[r²SCAN+rVV10] WMoSeS3 (P-6m2): Pugh's ratio B/G = 1.43, longitudinal wave speed c_L = 4.05 km s⁻¹, shear sound velocity = 2.44 km s⁻¹, average sound speed v_avg = 2.70 km s⁻¹, Debye temperature = 303 K, amorphous limit of the lattice thermal conductivity = 0.71 W/(m·K)
[r2SCAN meta-GGA] rhombohedral Ni₃CuSi₆ (R3̄m, No. 166) (remark: metallic, and in good metals electrons carry most of the heat): Pugh's ratio B/G = 2.05, longitudinal wave speed c_L = 7.11 km s⁻¹, shear sound velocity = 3.87 km s⁻¹, average sound speed v_avg = 4.31 km s⁻¹, Debye temperature = 545 K, amorphous limit of the lattice thermal conductivity = 1.5 W/(m·K)
[r2SCAN meta-GGA] Ca2Mg5Ag5 (Pmmm) (remark: metallic, and in good metals electrons carry most of the heat): Pugh's ratio B/G = 2.19, longitudinal wave speed c_L = 4.19 km s⁻¹, shear sound velocity = 2.23 km s⁻¹, average sound speed v_avg = 2.49 km s⁻¹, Debye temperature = 264 K, amorphous limit of the lattice thermal conductivity = 0.61 W/(m·K)
[r²SCAN+rVV10] CsCl-type SnTe (remark: metallic, and in good metals electrons carry most of the heat): Pugh's ratio B/G = 7.60, longitudinal wave speed c_L = 2.74 km s⁻¹, shear sound velocity = 0.92 km s⁻¹, average sound speed v_avg = 1.04 km s⁻¹, Debye temperature = 102 K, amorphous limit of the lattice thermal conductivity = 0.27 W/(m·K); vs experimental value: SnTe (Fm-3m): longitudinal speed of sound 3.23 km/s (298 K), transverse speed of sound 1750 m/s (ultrasonic pulse echo), mean speed of sound 2.066 km/s (polycrystal, 295 K, ultrasonic pulse-echo); SnTe (cubic NaCl, Fm-3m): Debye temperature 175 K (calorimetric, 3-D Debye fit to heat capacity, 50 K to room temperature)
[r²SCAN+rVV10] monoclinic La₅YAs₆ (C2/m, No. 12) (remark: metallic, and in good metals electrons carry most of the heat): Pugh's ratio B/G = 1.59, longitudinal wave speed c_L = 4.75 km s⁻¹, shear sound velocity = 2.78 km s⁻¹, average sound speed v_avg = 3.08 km s⁻¹, Debye temperature = 300 K, amorphous limit of the lattice thermal conductivity = 0.61 W/(m·K)
[r2SCAN meta-GGA] tetragonal SrY₂PtO₅ (P4/mbm, No. 127): Pugh's ratio B/G = 3.08, longitudinal wave speed c_L = 5.36 km s⁻¹, shear sound velocity = 2.55 km s⁻¹, average sound speed v_avg = 2.87 km s⁻¹, Debye temperature = 358 K, amorphous limit of the lattice thermal conductivity = 1.0 W/(m·K)
[r2SCAN meta-GGA] monoclinic YNiAu (C2/m, No. 12) (remark: metallic, and in good metals electrons carry most of the heat): Pugh's ratio B/G = 3.38, longitudinal wave speed c_L = 3.90 km s⁻¹, shear sound velocity = 1.80 km s⁻¹, average sound speed v_avg = 2.02 km s⁻¹, Debye temperature = 227 K, amorphous limit of the lattice thermal conductivity = 0.59 W/(m·K)
[r²SCAN+U] orthorhombic MnUO₄ (Imma, No. 74): Pugh's ratio B/G = 1.68, longitudinal wave speed c_L = 4.64 km s⁻¹, shear sound velocity = 2.67 km s⁻¹, average sound speed v_avg = 2.97 km s⁻¹, Debye temperature = 375 K, amorphous limit of the lattice thermal conductivity = 1.0 W/(m·K)